DFT results

InGaPSb (R3m), Cd substituting for Ga, 1 in 7 by DFT-PBE → ΔE_sub -0.26 eV
TiWO5 (Pmn21) by DFT-r2SCAN → atomic volume 13.2 Å3/atom
CuTi2S4 (I41/amd) by DFT-PBE (remark: doubtful) → density of states within about 0.4 eV of the Fermi energy 0.459 states/eV per atom
Li3CaMnN3 (R-3) by DFT-r2SCAN → maximum local spin moment 1.908 μB
GeBiSbTe4 (R3m), neutral Sb_i defect, 28 atoms per supercell, pure elements as reference by DFT (LDA) (remark: doubtful: it includes the strain energy of another functional's geometry) → defect formation energy 2.10 eV
NbMo3N4 (P-6m2), neutral N vacancy (next to 6 Mo), 32-atom cell by DFT-PBEsol → density of states within about 0.4 eV of the Fermi energy 0.355 states/eV per atom
Ba3SiO5 (I4/mcm) by vdW-DF-cx (remark: doubtful: it includes the strain energy of another functional's geometry) → formation energy per atom -3.24 eV/atom
ordered Ga0.5Al1.5O3 (R3), neutral v_O defect (site 2 of 2), 40 atoms per supercell, pure elements as reference by SevenNet-l3i5 (machine-learned potential) → defect formation energy 6.97 eV
VMoGe4 (P21/m), (010) facet, film thickness 5.2 Å by PET-OMat-S (machine-learned potential) → surface energy 1.51 J/m²
tetragonal IrV by DFT-PBE → density of states within about 0.2 eV of the Fermi energy 1.069 states/eV per atom, mean magnitude of the group velocity on the Fermi surface 4.551 10⁵ m/s
Ga3Al2Sb5, (11-20) film, about 9 Å thick ({110} on the underlying cubic axes) by DFT-PBE → ionization potential 4.66 eV
RbCd4As3 (R-3m), (11-20) facet, film thickness 4.5 Å by DFT-r2SCAN → E_vac − E_CBM 2.83 eV
Ta3CN2 (Amm2), (010) facet, film thickness 18.4 Å by DFT-PBE → mean nearest-neighbour distance 2.077 Å, geometric slab thickness excluding atomic radii 17.48 Å, minimum interatomic distance 1.980 Å
ordered Zr0.5Hf0.5Si (P21/m), (010) facet, film thickness 5.6 Å by DFT-PBEsol → electron work function 3.84 eV
AlGa3TeSeS2 (P1) by DFT-PBEsol (remark: doubtful) → atomic volume 25.6 Å3/atom
In3AlGa2Se4Te2, 2D slab by DFT-PBE (remark: doubtful) → ionization potential 5.31 eV
ordered Mg0.5Zn0.5O (R3m), F_O defect (next to 3 Mg and 1 Zn), +3% biaxial strain in the (0001) plane (cubic {111}), 25% F substitution by DFT-PBE → a-axis length 3.369 Å, length of lattice vector c 17.01 Å, mean distance between the dopant and its 4 nearest neighbours 2.243 Å, lattice volume change on a per-atom basis 9.092 %
scandium orthoaluminate (R3m) by DFT-PBEsol → atomic volume 10.4 Å3/atom [measured: ScAlO3 (Pnma): volume 9.30 Å³/atom (293 K, diffraction)]
zirconium orthogermanate (I41/a), (001) facet, film thickness 10.5 Å by HSE06@PBE → E_vac − E_CBM 2.91 eV
ScBS3 (R-3c) by DFT-PBE → atomic volume 19.5 Å3/atom
Ga2NP (P3m1), S substituting for P, 1 in 9 by DFT-PBEsol → ΔE_sub -0.73 eV
KNaLi2Se2 (P4mm), neutral K-on-Na antisite, 24-atom cell, from the pure elements by PET-OMat-S (machine-learned potential) → defect formation energy -0.19 eV
MoNiSi (F-43m), (110) facet, film thickness 9.9 Å by AM05 → electron work function 4.45 eV
Pd3In, (100)-cut slab, ~8 Å thick ({110} of the parent tetragonal lattice), outermost In replaced by Tl by DFT-PBE → density of states within about 0.2 eV of the Fermi energy 0.560 states/eV per atom
In2Ga2Se3Te (Pm) by HSE06@PBE → calculated bandgap 0.87 eV
ordered In0.5Ga0.5Sb (P1), neutral Ga_Sb defect (next to 3 Ga and 1 In), 36 atoms per supercell, pure elements as reference by r2SCAN+rVV10 (remark: doubtful: it includes the strain energy of another functional's geometry) → defect formation energy 1.30 eV
akimotoite (magnesium metasilicate) (R-3), (0001) facet, film thickness 13.7 Å by DFT-PBE → ionization potential 5.07 eV
WMoS2Se2 (P3m1), Fe substituting for Mo, 1 in 4 by PBE+D3(BJ) → ΔE_sub 2.47 eV
C2As2Te (P-3m1), neutral v_C defect, 35-atom host supercell by PBE+D3(BJ) → average outward displacement of the defect's nearest neighbors 0.031 Å, maximum host-atom displacement 1.252 Å
orthorhombic magnesium silicon nitride, (100) facet, film thickness 5.3 Å by PW91 → ionization potential 4.85 eV
WMoSSe3 (Pmn21), Fe_Mo defect, on 1 of 4 sublattice sites by vdW-DF-cx → cell spin magnetic moment 2 μB, maximum local spin moment 2.098 μB
rocksalt erbium monoarsenide, (110) facet, film thickness 4.0 Å by DFT-PBEsol (remark: not the ground state) → surface energy 1.11 J/m²